{"compound": "La2Nb2N5F", "space_group": "Cm", "method": "r2SCANh", "net moment [μB per atom]": 0.00}
{"compound": "TbPd5In4", "space_group": "C2/m", "method": "PBE", "bulk modulus [GPa]": 109}
{"compound": "SnTc2O6", "space_group": "C2/m", "method": "r2SCAN linear response", "magnon bandwidth by linear response [meV]": 358, "Curie-Weiss temperature by linear response [K]": -1659, "magnon speed by linear response [km/s]": 128.8}
{"compound": "Sc2Bi", "space_group": "P4/nmm", "method": "r2SCAN+rVV10", "energy of formation [eV per atom]": -0.68}
{"compound": "MnAl2O4 spinel", "space_group": "Fd-3m", "system": "start: HSE06", "method": "DFT (HSE06)", "band gap of the HSE06 run from which G0W0 starts [eV]": 4.58}
{"compound": "Li2PbGeS4", "space_group": "I-42m", "method": "HSE06", "calculated band gap [eV]": 3.05, "experiment": "band gap 2.41 eV"}
{"compound": "Mn2NbN2H", "space_group": "P63/mmc", "method": "PBE", "largest atomic moment [μB]": 1.94, "magnetisation [T]": 0.00, "size of the spin polarisation at Fermi level [%]": 0.0, "lead of parallel spins over the best other order [meV per magnetic atom]": -13}
{"compound": "K2CaC4", "space_group": "Pn-3m", "method": "r2SCAN", "energy of formation [eV per atom]": 0.23}
{"compound": "Si3O4F4", "space_group": "I-42d", "method": "r2SCAN", "energy of formation [eV per atom]": -3.18}
{"compound": "Co8H", "space_group": "P-3m1", "method": "r2SCAN", "energy of formation [eV per atom]": 0.03}
{"compound": "RbGeI3", "space_group": "Pm-3m", "method": "r2SCAN+rVV10", "volume [Å³ per atom]": 40.0, "experiment": "volume 43.07 Å³/atom (diffraction)"}
{"compound": "LaAlN2", "space_group": "P21/c", "method": "r2SCAN", "energy of formation [eV per atom]": -1.54}